Computed values

NaYSSe (R3m) | DFT-PBEsol | theoretical energy gap 1.82 eV
HfV$_{2}$C$_{2}$ (R$\bar{3}$m), -3% [11$\bar{2}$0] uniaxial strain | DFT-PBEsol | average DOS within approximately ±0.2 eV of the Fermi level 0.379 states/eV per atom | elastic strain energy 12.43 meV atom⁻¹ | applied uniaxial stress (σ > 0 for tension) -12.05 GPa
Sb4Ta2O11 (P-1), -1.5% biaxial strain in the (001) plane | DFT-r2SCAN | relative change in the (001) interplanar spacing 0.792 %
La3B2C2O2 (C2/m) | SCAN | average DOS within approximately ±0.2 eV of the Fermi level 0.188 states/eV per atom
Ce$_{4}$CuPt$_{3}$In$_{2}$ (Amm2) | DFT-r2SCAN | formation energy -0.90 eV/atom
C$_{2}$H$_{8}$IN (C2/m) | DFT (LDA) | m$_{e}$* 0.78 m0
Zn$_{2}$CdTe$_{3}$ (Cmc2$_{1}$) | HSE06@PBE | theoretical minimum direct band gap 1.822 eV
SnPd2Cu (P4/mmm) | DFT-PBEsol | average DOS within approximately ±0.2 eV of the Fermi level 0.386 states/eV per atom | mean Fermi velocity ⟨v$_{F}$⟩ 7.008 10⁵ m/s | G$_{H}$ 53.76 GPa | Young's modulus (Voigt–Reuss–Hill average) 145.6 GPa | elastic constant C$_{11}$ 214.8 GPa | elastic constant C$_{12}$ 134.5 GPa
cubic VN, at 4 GPa | MACE-MPA-0 (machine-learned potential) | mean atomic volume 8.3 Å³/atom; vs observed: VN (Fm-3m) at ambient pressure: volume 8.82 Å³/atom (293 K, diffraction)
FeNi$_{2}$Te$_{4}$ (C2/m) | DFT-PBEsol | smallest first-neighbour distance of nickel 2.542 Å | longest Ni bond length in the first coordination shell 2.737 Å
Mg$_{4}$RhPd$_{2}$Ag (R$\bar{3}$m), +3% equibiaxial strain in (0001) | DFT-HSE06 | theoretical energy gap 0.00 eV
Ca$_{3}$RuO$_{6}$ (C2/m), cell parameters taken from Ba$_{3}$RuO$_{6}$ | DFT-r2SCAN | total magnetic moment per atom 0.20 μB/atom
MoPt$_{3}$ (Pm$\bar{3}$m) | DFT-r2SCAN | mean atomic volume 15.4 Å³/atom
LuZnPO (R$\bar{3}$m) | DFT-PBEsol | mean atomic volume 15.5 Å³/atom
CdRuNi$_{2}$C (P4/mmm) | DFT-HSE06 | average DOS within approximately ±0.2 eV of the Fermi level 0.115 states/eV per atom
FeIr$_{2}$Zn (P4/mmm), +1% equibiaxial strain in (001) | WC | average DOS within approximately ±0.4 eV of the Fermi level 0.845 states/eV per atom | maximum site-projected spin moment 2.429 Bohr magnetons